First-principles data

EAM (force field) run on PdMoTiZr (No. 216) finished: mean atomic volume = 18.1 A^3/atom
AM05 run on Pd3Sr2 (No. 71) finished: mean atomic volume = 22.8 A^3/atom
HSE06 run on AuLaF6 (No. 225) finished: formation energy from the elements = -2.36 eV/atom
WC run on Al4PdNiRu4 (No. 38) finished: calculated E_gap = 0.00 eV
SevenNet-0 (machine-learned potential) run on RuVW4 (No. 123) finished: mean atomic volume = 15.5 A^3/atom
PBEsol run on c-Hf3N4, +3% uniaxial strain along [110] (remark: doubtful) finished: mean electronic dielectric constant ε_∞ = 11.61, directionally averaged long-wavelength refractive index = 3.408
HSE06 run on Co4S3OCl4 (No. 156) finished: calculated E_gap = 2.40 eV
r2SCAN+D3(BJ) run on 2H-WS2 (No. 194), at 2 GPa finished: unit-cell edge length a = 3.153 Å, unit cell dimension c = 12.08 Å, ρ_calc = 7.918 g/cm³, average distance from each atom to its closest neighbor = 2.399 Å, min. W–1NN distance = 2.399 Å, d_max from W to its first coordination shell = 2.399 Å; vs measured: WS2 (2H, P63/mmc) at ambient pressure: a = 3.154 Å; WS2 (P63/mmc) at ambient pressure: density 7.6 g/cm³
r²SCAN run on Zr2Cu2GeSiSb2 (P-4m2), on the lattice of Zr2Cu2GeSiAs2 finished: phonon-limited in-plane resistivity ρ_ab at 300 K = 15.79 μΩ-cm, phonon resistivity ρ_ph parallel to c at T = 300 K = 44.79 μΩ-cm, electron-phonon coupling constant λ = 0.200, 300 K electron mean free path = 15.90 nm
r²SCAN run on AlGaIn3N5 (No. 160), +3% biaxial strain in the (10-10) plane, other dimensions held finished: total energy per atom referenced to zero strain = 27.75 meV atom⁻¹, avg. in-plane stress (+ = tension) = 10.14 GPa
PBEsol run on MgCa2O3 (No. 164) finished: effective mass of electrons = 0.66 mₑ
LAK run on PdIn (Pm-3m), +2.25% uniaxial strain along [111] finished: mean density of states in a window of roughly ±0.2 eV centred on E_F = 0.333 states/eV per atom, mean Fermi velocity ⟨v_F⟩ = 10.75 10⁵ m/s, total energy per atom referenced to zero strain = 2.961 meV atom⁻¹, uniaxial stress (tension positive) = 2.547 GPa
r²SCAN run on Cu2Sr2GeSi (No. 99) finished: formation energy from the elements = -0.39 eV/atom
PBEsol run on ordered Sn0.3Ge0.1Si0.6 (No. 160), +1.12% shear strain between [0001] and [11-20] finished: minimum optical phonon frequency ω_min at the Γ point (imaginary modes negative) = 39.16 cm⁻¹
LAK run on L12 Mn3Pt (Pm-3m), +1.2% uniaxial strain along [110] finished: mean density of states in a window of roughly ±0.2 eV centred on E_F = 0.478 states/eV per atom, mean Fermi velocity ⟨v_F⟩ = 4.830 10⁵ m/s, spin polarisation of the electronic states near the Fermi level = -36.61 %, highest spin moment of any atom = 3.964 μ_B; vs measured: unstrained Mn3Pt (Cu3Au type, Pm-3m): ordered moment 3 μB (for Mn, 77 K, atomically ordered)
r2SCAN+D3(BJ) run on Al2Se5 (No. 12) finished: effective mass of electrons = 0.29 mₑ
r²SCAN run on InGa5As6 (P31m) finished: reciprocal of the direction-averaged inverse hole effective mass = 0.121 mₑ, frequency of the highest optical mode at Γ in the computed cell = 269.8 cm⁻¹, ΔH_mix relative to InAs (P63mc) and GaAs (P63mc) = 7.658 meV atom⁻¹
PBEsol run on CdAg2I4 (No. 121), +1.2% biaxial strain in the (100) plane finished: total energy per atom referenced to zero strain = 0.501 meV atom⁻¹, avg. in-plane stress (+ = tension) = 0.181 GPa
r²SCAN run on HgPb4S5 (No. 79) finished: formation energy from the elements = -0.56 eV/atom
HSE06 run on ceria (CeO2) (Fm-3m), +1.5% biaxial strain in the (111) plane (remark: without LO-TO splitting) finished: highest-frequency Γ mode without LO–TO splitting = 444 cm⁻¹; vs measured: unstrained CeO2 (fluorite, Fm-3m): highest zone-centre phonon 465 cm⁻¹
PBEsol run on InCdRbI6 (No. 149) finished: C13 = 8.19 GPa, C33 = 9.25 GPa, C44 = 4.35 GPa, ν_H = 0.335, v_L (polycrystal) = 1.893 km s⁻¹, polycrystalline transverse sound velocity = 0.943 km s⁻¹
PBEsol run on RuTaAs (No. 216) finished: mean atomic volume = 17.2 A^3/atom
PET-OMAD-S (machine-learned potential) run on Mo5Ge2Si3 (P4/mmm) finished: formation energy from the elements = -0.12 eV/atom
OFR2 run on RbCsSeF6 (No. 156) finished: formation energy from the elements = -2.23 eV/atom